tetragonal Ba4BiAsSb2O12 (I4/mmm, No. 139)
functional: PBEsol+D3
DOS within ~0.4 eV of EF: 0.075 states/eV per atom

orthorhombic TiPdSi2 (Pmc2_1, No. 26), biaxially strained by +1% in the (100) plane
functional: PET-OMat-S (machine-learned potential)
volume per atom: 15.1 Å^3/atom

rhombohedral NiBrI (R3m, No. 160), biaxially strained by +2% in the (0001) plane
functional: DFT-LDA
computed band gap Eg: 0.20 eV

Pb2HfZrO6 (I4mm), +2% biaxial strain in the (110) plane
functional: r²SCAN
strain energy: 8.588 meV atom⁻¹
mean biaxial stress (tension positive): 4.736 GPa

orthorhombic In2Ga4AlP7 (Imm2, No. 44)
functional: GGA-PBE
effective mass of electrons: 0.18 m0

rhombohedral LiAg3O2 (R-3m, No. 166), pressure: 7.5 GPa
functional: HSE
computed direct band gap: 2.473 eV

AuAlSe2 (Pmn21), +2.4% uniaxial strain along [100]
functional: PBE+D3(BJ)
reciprocal of the direction-averaged inverse hole effective mass: 0.267 m0
strain energy: 2.963 meV atom⁻¹
stress along the uniaxial loading direction (positive for tension): 1.705 GPa

Al3RhN (Pm-3m), on the lattice of Fe3RhN
functional: GGA-PBE
bulk modulus B: 225 GPa

hexagonal NbInS2 (P-6m2, No. 187)
functional: GGA-PBEsol
volume per atom: 20.1 Å^3/atom

ordered MoS1.5Se0.5, sheet
functional: PBEsol+SOC
computed band gap Eg: 1.66 eV

hexagonal GdNi4C (P6/mmm, No. 191)
functional: PBE+U
E_form: -0.23 eV atom⁻¹

tetragonal GaHF2 (P4/mmm, No. 123)
functional: SevenNet-0 (machine-learned potential)
volume per atom: 12.7 Å^3/atom

perovskite potassium zinc fluoride, uniaxially strained by +1% along [001]
functional: rSCAN
computed band gap Eg: 4.78 eV

monoclinic Y2Sc3GaN6 (Cm, No. 8)
functional: SCAN
remark: doubtful: it includes the strain energy of another functional's geometry
E_form: -1.73 eV atom⁻¹

hexagonal WMoS2Se2 (P-6m2, No. 187)
functional: HSE06@PBE
computed band gap Eg: 1.16 eV
experiment: WMoS2Se2 (alloy, P63/mmc): optical gap = 1.74 eV (nanostructure, UV-Vis absorbance)

rhombohedral RuNi (R-3m, No. 166), biaxially strained by +0.8% in the (0001) plane
functional: DFT-LDA
remark: doubtful
strain along the (0001) plane normal: -0.466 %

tetragonal nickel monoaluminide (P4/mmm, No. 123), at the lattice parameters of TiAl
functional: SevenNet-0 (machine-learned potential)
bulk modulus B: 2 GPa
experiment: unstrained NiAl (Pm-3m): bulk modulus = 158 GPa

trigonal MgZn3S2Se2 (P3m1, No. 156)
functional: PET-OMAD-S (machine-learned potential)
remark: without LO-TO splitting
top zone-centre optical mode: 370 cm-1

orthorhombic KSnI2Br (Amm2, No. 38)
functional: PET-OMat-S (machine-learned potential)
volume per atom: 47.7 Å^3/atom

Au (Im-3m)
functional: GGA-PBEsol
DOS within ~0.2 eV of EF: 0.298 states/eV per atom
average vF: 13.54 10⁵ m/s

InAlP2 (P-4m2), +2.4% uniaxial strain along [001], other dimensions held
functional: GFN1-xTB (tight binding)
strain energy: 3.810 meV atom⁻¹
stress along the uniaxial loading direction (positive for tension): 2.118 GPa

Sc4O3S3 (P2/m), at 16 GPa
functional: GGA-PBEsol
volume per atom: 13.2 Å^3/atom

Si3Ge (P-4m2)
functional: GGA-PBE
unit-cell parameter a: 3.919 Å
unit cell dimension c: 5.541 Å
density: 3.062 g/cm3
mean nearest-neighbour (NN) spacing: 2.390 Å

Nb4VC2N3 (P-6m2)
functional: RPBE
DOS within ~0.2 eV of EF: 0.506 states/eV per atom

rhombohedral RuCo4Si10 (R-3m, No. 166)
functional: LAK
computed band gap Eg: 0.00 eV

cubic HfIn (Pm-3m, No. 221)
functional: GGA-PBEsol
computed band gap Eg: 0.00 eV

rock-salt zirconium nitride, biaxially strained by -1.5% in the (001) plane
functional: r²SCAN
remark: without LO-TO splitting
top zone-centre optical mode: 529 cm-1

Ba2WReO6 (Fm-3m)
functional: CHGNet 0.3.0 (machine-learned potential)
remark: without LO-TO splitting
top zone-centre optical mode: 705 cm-1

monoclinic Ge2BiSbTeSe4 (Cm, No. 8), biaxially strained by -3.6% in the (100) plane
functional: GGA-PBEsol
mean biaxial stress (tension positive): -4.811 GPa

SrAl2HfO6 (R32)
functional: r²SCAN
E_form: -3.28 eV atom⁻¹

cubic LiPb2O6I (Fm-3m, No. 225), biaxially strained by +3% in the (111) plane
functional: PET-MAD-S 1.6 (machine-learned potential)
volume per atom: 13.4 Å^3/atom

rock-salt YAs (Fm-3m)
functional: GGA-PBEsol
density: 5.723 g/cm3
mean nearest-neighbour (NN) spacing: 2.875 Å
unit-cell parameter a: 5.750 Å
mean bond length between the As site and its 6 nearest neighbours: 2.875 Å
experiment: density = 5.59 g/cm³ (cubic), a = 5.786 Å (diffraction)